Compound  Symmetry  Method  Remark  Result  experiment
Ca3Ta2Nb4O12  Pmc21  Boltzmann equation in the hybrid HSE06  without scattering by electrons; metallic, and in good metals electrons carry most of the heat; the lattice part leaves out scattering by electrons, so may be too high  ratio of the lattice thermal conductivity in HSE06 at 300 K in the best direction to that in the worst 2.2; lattice thermal conductivity in HSE06 at 300 K in the worst direction 1.16 W/(m K); mean lattice thermal conductivity at 300 K by the Boltzmann equation in HSE06 2.03 W/(m K)  -
AlV3O6F2  Pmmn, orthorhombic  Boltzmann equation in the hybrid HSE06  without scattering by spins, k-mesh untested  ratio of the lattice thermal conductivity in HSE06 at 300 K in the best direction to that in the worst 6.2; lattice thermal conductivity in HSE06 at 300 K in the worst direction 5.23 W/(m K); mean lattice thermal conductivity at 300 K by the Boltzmann equation in HSE06 20.74 W/(m K)  -
Gd3GaO6  Cmc21, orthorhombic  Boltzmann equation in the hybrid HSE06  without scattering by spins  ratio of the lattice thermal conductivity in HSE06 at 300 K in the best direction to that in the worst 1.7; lattice thermal conductivity in HSE06 at 300 K in the worst direction 3.16 W/(m K); mean lattice thermal conductivity at 300 K by the Boltzmann equation in HSE06 4.14 W/(m K)  thermal conductivity = 3.2 W/(m K) (polycrystal, 98% dense, 295 K, laser flash)
CaHf6TiCo6PtSb7As  R3m, rhombohedral  Boltzmann equation in the hybrid HSE06  k-mesh untested  ratio of the lattice thermal conductivity in HSE06 at 300 K in the best direction to that in the worst 5.4; lattice thermal conductivity in HSE06 at 300 K in the worst direction 1.33 W/(m K); mean lattice thermal conductivity at 300 K by the Boltzmann equation in HSE06 5.28 W/(m K)  -
LaCu2O4  C2/c, monoclinic  Boltzmann equation in the hybrid HSE06  without scattering by spins, k-mesh untested  ratio of the lattice thermal conductivity in HSE06 at 300 K in the best direction to that in the worst 1.3; lattice thermal conductivity in HSE06 at 300 K in the worst direction 10.04 W/(m K); mean lattice thermal conductivity at 300 K by the Boltzmann equation in HSE06 11.41 W/(m K)  -
GdBiV2O8  I-4m2  Boltzmann equation in the hybrid HSE06  without scattering by spins  ratio of the lattice thermal conductivity in HSE06 at 300 K in the best direction to that in the worst 1.6; lattice thermal conductivity in HSE06 at 300 K in the worst direction 2.01 W/(m K); mean lattice thermal conductivity at 300 K by the Boltzmann equation in HSE06 2.41 W/(m K)  -
güggenite (Cu2MgO3)  -  Boltzmann equation in the hybrid HSE06  without scattering by spins  ratio of the lattice thermal conductivity in HSE06 at 300 K in the best direction to that in the worst 1.8; lattice thermal conductivity in HSE06 at 300 K in the worst direction 12.6 W/(m K); mean lattice thermal conductivity at 300 K by the Boltzmann equation in HSE06 17.06 W/(m K)  -
InV2O6  P-1, triclinic  Boltzmann equation in the hybrid HSE06  without scattering by spins  ratio of the lattice thermal conductivity in HSE06 at 300 K in the best direction to that in the worst 1.9; lattice thermal conductivity in HSE06 at 300 K in the worst direction 2.67 W/(m K)  -